DFT results

face-centered cubic Zn, (001) surface plane, 5.8 Å film by GGA-PBE (remark: doubtful: the k-mesh, or the interpolation on it, may be too coarse) => work function 4.33 eV [measured: Zn (hcp, P63/mmc): work function 4.3 eV]
WMo3C4 (Imm2), (100) surface, 7.2 Å film by rev-vdW-DF2 (remark: doubtful: it includes the strain energy of another functional's geometry) => surface energy 3.95 J/m²
MoW3S8, sheet by GFN1-xTB (tight binding) (remark: doubtful: the cell and its end members may not have kept one structure) => energy of mixing from MoS2 and WS2 as such sheets -2.486 meV/atom
wurtzite BN by GGA-PBE => calculated band gap 5.18 eV [measured: BN (h-BN, P63/mmc): band gap 5.9 eV (approximate)]
γ-CuTi by LDA => energy of formation -0.14 eV per atom [measured: formation enthalpy -22.25 kJ/mol, or -0.1153 eV/atom (calorimetry)]
Zr4Hf3C2N5 (I4mm) by RPBE => density of states within about 0.4 eV of the Fermi level 0.264 states/eV per atom
CoIr2Al3 (P-3m1) by MACE-MPA-0 (machine-learned potential) => transverse speed of sound in a polycrystal 3.065 km/s, elastic Debye temperature 431.9 K
β-NaS, neutral S-site vacancy (VS), 32-atom cell, Na-rich by GGA-PBE (remark: doubtful: it includes the strain energy of another functional's geometry) => defect formation energy -1.04 eV
Nb2LiNaO6 (R3) by GW (G0W0 from PBE) => calculated band gap 4.62 eV
RuTiO4 (Cmmm), (010) surface plane, 13.2 Å film by GGA-PBEsol (remark: doubtful) => work function 5.60 eV
Pb3CaI8 (P-3m1) by PBE+D3(BJ) => energy of formation -1.19 eV per atom
ZnSiN2 (P3m1), O substituting for N (next to 3 Si and 1 Zn), 1 in 18 by revPBE (remark: doubtful) => net spin moment of the cell 0.333 μB, largest spin moment on one atom 0.025 μB